Crystal	Space group	Functional	Remark	Volume [Å³ per atom]	experiment
CsRbK$_2$PdPtTe$_4$	P1	DFT-PBEsol	-	33.9	-
Ca$_2$MgRh$_3$ intermetallic	P6$_3$/mmc	MACE-MPA-0 (machine-learned potential)	-	19.1	-
Nb$_2$Pd$_3$ intermetallic	Fmmm	SevenNet-0 (machine-learned potential)	-	16.4	-
PdCuSn$_2$ intermetallic	P$\bar{3}$m1	DFT-PBEsol	-	19.0	-
HfCoPt$_2$ intermetallic	I4/mmm	PET-OMat-S (machine-learned potential)	-	15.5	-
Mg$_2$Al$_2$Se$_5$ (magnesium aluminum selenide)	P$\bar{3}$m1	rev-vdW-DF2	-	23.4	-
V5Al	Cmmm	PET-MAD-S 1.6 (machine-learned potential)	-	13.7	-
Cd$_4$S$_3$Se	Pmn2$_1$	DFT (r2SCAN)	-	26.2	-
KHSe$_3$	P$\bar{1}$	PET-OMat-S (machine-learned potential)	doubtful: it relaxed to a cell whose proportions differ from the given one's by over 8%	30.5	-
Nb$_2$PdS$_6$ (niobium palladium sulfide)	C2/m	r2SCAN+D3(BJ)	-	19.3	-
YWB$_4$ (yttrium tungsten boride)	Pbam	DFT-PBEsol	-	10.4	-
diindium trioxide (In$_2$O$_3$)	P6$_3$/mmc	hybrid DFT (HSE06)	-	13.3	In2O3 (R-3c): volume = 12.61 Å³/atom (diffraction)